tetragonal Ga4Na in I4/mmm by r2SCAN -> atomic volume 19.6 Å3/atom; vs expt.: volume = 19.96 Å³/atom (diffraction)
LaSnGe in Cmcm by r2SCAN -> atomic volume 27.5 Å3/atom
monoclinic F6HgK2Rb in P21/c by r2SCAN -> atomic volume 19.2 Å3/atom
orthorhombic GeLaNRu2 in Cmcm by r2SCAN -> atomic volume 16.3 Å3/atom
tetragonal NiZn3 in I4/mmm by r2SCAN -> atomic volume 12.6 Å3/atom
triclinic Ca2Al(OH)6Br·2H2O in P-1 by r²SCAN+rVV10 -> atomic volume 10.3 Å3/atom
hexagonal AlHPuSi in P-6m2 by r2SCAN -> atomic volume 15.7 Å3/atom
La6NbO12 in R-3 by r2SCAN -> atomic volume 16.1 Å3/atom
orthorhombic CaHfO3 in Pnma by r2SCAN -> atomic volume 12.7 Å3/atom
rhombohedral Ag2Ca3In7 in R-3m by r2SCAN -> atomic volume 25.2 Å3/atom
rhombohedral manganese hexafluorotitanate in R-3 by r²SCAN+U -> atomic volume 14.0 Å3/atom
TiO2 in Pnma by r2SCAN -> atomic volume 10.8 Å3/atom; vs expt.: TiO2 (P42/mnm): volume = 10.38 Å³/atom (diffraction)